Calculated properties

When half-Heusler HfNiSi (at 4 GPa) is calculated with PET-OMat-S+D3(BJ) (machine-learned potential), the atomic volume is 15.2 Å³/atom.
When Fe2Co2N (No. 123) (-1.6% biaxial strain in the (001) plane) is calculated with MACE-MPA-0 (machine-learned potential), the atomic volume is 10.3 Å³/atom.
We ran r2SCAN on wurtzite AlN (P63mc) and found that its a-axis lattice constant is 3.105 Å, its length of lattice vector c is 4.975 Å, its ρ_calc is 3.277 g/cm^3, its average nearest-neighbor distance is 1.887 Å, its shortest Al–neighbor distance in the first coordination shell is 1.887 Å and its longest Al–neighbour distance in the first coordination sphere is 1.899 Å. As measured, it has a = 3.11, c = 4.965 Å (cph) and a density of 3.2 g/cm³ (theoretical density).
We ran mBJ on BaSrHf2O6 (No. 38) (+2% biaxial strain in the (001) plane, other dimensions held) and found that its CBM effective mass is 0.56 m_0.
We ran PBE on Ru2BSb (No. 4) and found that its first-shell ⟨d⟩ at the Ru site is 2.214 Å.
We ran r²SCAN+D3(BJ) on In8TeS3Se4 (P3m1) (+2% uniaxial strain along [1-100]) and found that its calculated lowest direct band-gap energy E_dir is 0.489 eV.
When Na2Zn2SiSe (No. 99) is calculated with PET-OMAD-S (machine-learned potential), the ΔH_f is -0.34 eV/atom.
We ran LAK on hexagonal GeO2 (+1% biaxial strain in the (0001) plane) and found that its atomic volume is 14.1 Å³/atom. Experiment gives unstrained GeO2 (P3121) a volume of 13.54 Å³/atom (298 K, diffraction).
When PtIn2 (No. 140) (on the lattice of PtTl2) is calculated with r2SCAN, the bulk modulus B is 55 GPa.
We ran PET-MAD-S 1.6 (machine-learned potential) on TiPdSi2 (No. 26) (-1% biaxial strain in the (010) plane) and found that its atomic volume is 14.6 Å³/atom.
When fluorite-type CoSi2 (+2.4% uniaxial strain along [111], other dimensions held) is calculated with PBEsol (remark: without LO-TO splitting), the highest Γ-point phonon frequency is 333 1/cm.
We ran LDA on AlTaN2O (No. 12) and found that its calculated E_g is 1.21 eV.
When rhombohedral BiFeO3 (No. 161) (+1% biaxial strain in the (0001) plane) is calculated with PBE (remark: doubtful), the hole effective mass (harmonic mean over directions) is 3.522 m_0.
When Al4HfZrC5 (No. 160) is calculated with SevenNet-0 (machine-learned potential), the bulk modulus B is 170 GPa.
When PbSnCl4 (No. 166) is calculated with GLLB-SC, the hole effective mass (harmonic mean over directions) is 1.923 m_0.
We ran PBE on SrCa2F6 (I4/mmm) and found that its calculated lowest direct band-gap energy E_dir is 7.353 eV.